{"compound": "NaSr2Fe2N3", "space_group": "C2/c", "system": "-4.5% uniaxial strain along [100], other dimensions held", "method": "DFT (PBEsol)", "highest spin moment of any atom [Bohr magnetons]": 1.785, "ΔE vs. the undeformed cell [meV/atom]": 10.74, "uniaxial stress (tension positive) [GPa]": -4.987}
{"compound": "ScFeO3", "space_group": "P4mm", "method": "LDA+U", "highest spin moment of any atom [Bohr magnetons]": 4.012, "experimental value": "ScFeO3 (R3c): ordered moment 3.71 μB (for Fe, roughly, at 5 K)"}
{"compound": "rhombohedral Mg₂MnBr₆", "space_group": "R3̄", "method": "rev-vdW-DF2", "highest spin moment of any atom [Bohr magnetons]": 4.390}
{"compound": "hexagonal TiFeSi", "space_group": "P6₃/mmc", "system": "on the lattice of TiFeGe", "method": "DFT (PBEsol)", "remark": "doubtful", "highest spin moment of any atom [Bohr magnetons]": 0.000}